First-principles data

cubic RhNi<sub>7</sub> [Fm-3m] / rSCAN / magnetization M 0.8 μB per atom
CrAu3 [Pm-3m] / r2SCAN / magnetization M 1.2 μB per atom
Zr2CrN [R-3m] / HSE03 / magnetization M 1.1 μB per atom
trigonal TaCrSiC<sub>3</sub> [P3m1] / LDA / magnetization M 0.3 μB per atom
rhombohedral KRhF<sub>6</sub> [R-3] / r2SCAN+SOC / magnetization M 0.2 μB per atom
tetragonal sodium cobalt oxide [P4/nmm] / HISS (remark: not the ground state) / magnetization M 1.0 μB per atom
tetragonal MnGaGe [P4/nmm] / r2SCAN / magnetization M 1.0 μB per atom; vs expt.: saturation moment per atom 0.5533 μB (4.2 K, saturation magnetization)
tetragonal PdNi<sub>2</sub>Ga [P4/mmm] / LAK / magnetization M 0.2 μB per atom
Mn6GaSn2Si3 [Cmmm], at 8 GPa / LDA / magnetization M 0.0 μB per atom
Ti2Ge [P63/mmc], on the lattice of Ti2Sn / r2SCAN+SOC / magnetization M 0.0 μB per atom
L21 MnCo<sub>2</sub>Si / HSE06 / magnetization M 1.3 μB per atom; vs expt.: saturation moment per atom 1.25 μB (Heusler L2_1, low temperature magnetometry)
cobalt tantalum oxide (CoTaO₃) [#148], with the lattice vectors of CoVO₃ / PBEsol / magnetization M 0.4 μB per atom
Sr2CuAgF8 [Fmmm] / HSEsol / magnetization M 0.2 μB per atom
tetragonal dicobalt boride [I4/mcm] / r2SCAN+rVV10 / magnetization M 0.9 μB per atom; vs expt.: saturation moment per atom 0.507 μB (Al2Cu type, bulk magnetic measurements)
monoclinic SrTiF<sub>5</sub> [C2/c], pressure: 1.5 GPa / r2SCANh / magnetization M 0.1 μB per atom
cubic GdFe<sub>2</sub> [Fd-3m] / HSE06 (remark: not the ground state) / magnetization M 3.7 μB per atom; vs expt.: saturation moment per atom 1.2 μB (C15 Laves (MgCu2 type))
MgMn₃SeSTe₂ [Pm] / LDA (remark: not the ground state) / magnetization M 1.9 μB per atom
Cu2NiSnO4 [P2/m] / HSE06 / magnetization M 0.2 μB per atom
monoclinic Fe<sub>4</sub>CoNi [P2/m] / PBEsol+SOC / magnetization M 2.1 μB per atom
cubic ErInCu<sub>4</sub> [F-43m] / LDA+U / magnetization M 0.5 μB per atom
Sr2PtCo3 [R-3m] / SCAN+rVV10 / magnetization M 0.7 μB per atom
tetragonal LiNiBr<sub>4</sub> [I-4] / AM05 / magnetization M 0.0 μB per atom
monoclinic Li<sub>2</sub>CrInO<sub>4</sub> [C2/m] / r2SCAN / magnetization M 0.0 μB per atom
cubic Ba<sub>2</sub>HfFeO<sub>6</sub> [Fm-3m] / SCAN / magnetization M 0.4 μB per atom